compound	symmetry	case	functional	remark	atomic volume [Å³ per atom]	observed
H₆KMnNa	I4̄m2, tetragonal	-	PBEsol	-	12.6	-
Al₆RhRu₅	Cmmm, orthorhombic	-	PET-OMat-S (machine-learned potential)	-	13.5	-
Cu4O3	I41/amd	+0.75% uniaxial strain along [100]	PBEsol	doubtful	11.8	unstrained Cu4O3 (I41/amd): volume 12.09 Å³/atom (diffraction)
ordered Zr₀.₇₅Ti₀.₂₅O₂	I4̄2m, tetragonal	biaxially strained by +1.6% in the (001) plane	rigid-ion Morse (force field)	-	11.5	-